DFT results

Q: What does PBE0 give for K4Si23 (Pm-3n)?
A: The formation energy is 0.03 eV/atom.

Q: What does LAK give for AgZr2 (I4/mmm)?
A: The lattice constant a is 3.317 Å and the lattice constant c is 12.372 Å.
Experimentally, it has a = 3.253 Å (C11b).

Q: What does r2SCAN give for cubic Laves phase cerium dialuminide?
A: The spin moment of Ce is 0.95 μB.
As measured, it has an ordered moment of 0.8 μB (for Ce, approximate amplitude of sinusoidally modulated moment (spin density wave)).

Q: What does PBEsol give for Heusler Ni2HfAl (Fm-3m)?
A: The formation energy is -0.65 eV/atom.
In experiments on it, the formation enthalpy is -232.8 kJ/mol (high-temperature direct synthesis calorimetry).

Q: What does r2SCAN give for HgTe (F-43m)?
A: The lattice constant a is 6.568 Å.
In the lab, it shows a = 6.44 Å (sphalerite).

Q: What does LDA give for Hg3Cs2I8 (Cm)?
A: The lattice constant a is 7.175 Å, the lattice constant b is 21.268 Å, the lattice constant c is 7.423 Å and the cell angle β is 109.92 degrees.

Task: estimate the HSE06+D3 result for paraelectric antimony sulfide iodide (Pnma).
Answer: volume 27.8 Å³/atom
In the lab, SbSI (Pnma) shows a volume of 29.49 Å³/atom (diffraction).

Q: What does PBEsol give for ilmenite magnesium metatitanate?
A: The lattice constant a is 5.050 Å and the lattice constant c is 13.859 Å.
Experiment gives it a = 5.054, c = 13.898 Å (geikielite, ilmenite type, 299 K, X-ray diffraction).

Task: estimate the PBE+U result for CuCrO2 (R-3m).
Answer: isotropic shear modulus 59.1 GPa, isotropic Young's modulus 157 GPa, isotropic Poisson's ratio 0.331, elastic constant C11 230 GPa, elastic constant C12 70.2 GPa and elastic constant C13 113 GPa
Experimentally, it has a C11 of 242 GPa (experimental value quoted from Aktas et al.).

Q: What does vdW-DF2 give for SiP2O7 (silicon pyrophosphate) (Pa-3)?
A: The lattice constant a is 7.761 Å.
When it is measured, a = 7.48 Å (K6_1 type).

Q: What does r2SCAN0 give for Pt2Si (I4/mmm)?
A: The volume is 15.1 Å³/atom.
Experiment gives it a volume of 15.49 Å³/atom (diffraction).

Q: What does G0W0@PBE give for Sc2ZnS4 (Fd-3m) (at the r2SCAN geometry)?
A: The computed least direct gap is 1.89 eV.
Measurements on Sc2ZnS4 (Fd-3m) find an optical gap of 2.1 eV (spinel, optical absorption).

Q: What does B3LYP give for foordite (tin niobate)?
A: The computed least direct gap is 3.39 eV.

Task: estimate the LDA result for spinel tricobalt tetrasulfide.
Answer: lattice constant a 9.068 Å
In experiments on Co3S4 (Fd-3m), a = 9.406 Å (spinel).

Task: estimate the BEEF-vdW result for alpha-bismuth trioxide (P21/c).
Answer: longitudinal speed of sound 3.01 km/s, transverse speed of sound 1.76 km/s and Debye temperature 219 K
In the lab, Bi2O3 (P21/c) shows a Debye temperature of 316 K (α).

Q: What does HSEsol give for half-Heusler MnPtSn (F-43m)?
A: The formation energy is -0.64 eV/atom.

Q: What does B3LYP give for In3Tm (Pm-3m)?
A: The lattice constant a is 4.666 Å.
In experiments on In3Tm (Pm-3m), a = 4.549 Å (diffraction).

Q: What does HSE06, corrected for spin-orbit coupling give for Bi2WO6 (BWO) (Pca21)?
A: The computed least direct gap is 3.56 eV.

Task: estimate the G0W0@HSE06 result for scheelite-type lead(II) tungstate (at the r2SCAN geometry).
Answer: computed band gap 5.35 eV
Measurements on it find a band gap of 3.9 eV (scheelite).

Task: estimate the r2SCAN0 result for zinc-blende gallium(III) phosphide.
Answer: formation energy -0.58 eV/atom
In the lab, GaP (F-43m) shows a formation enthalpy of -100.4 kJ/mol (zincblende, 298.15 K).

Q: What does AM05 give for Ga3Nb5 (I4/mcm)?
A: The volume is 16.4 Å³/atom.
Experiment gives it a volume of 16.78 Å³/atom (diffraction).

Task: estimate the rVV10 result for β-beryllium iodide.
Answer: volume 33.2 Å³/atom
In the lab, it shows a volume of 33.01 Å³/atom (diffraction).

Task: estimate the BLYP result for GaNb4S8 (F-43m).
Answer: net magnetic moment 0.00 μB/atom

Task: estimate the revPBE result for Ba3P3O10Cl (Pca21).
Answer: lattice constant a 14.692 Å, lattice constant b 5.740 Å and lattice constant c 14.589 Å
Experiment gives it a = 14.277, b = 5.597, c = 14.159 Å (293 K, diffraction, on the paper's own axes).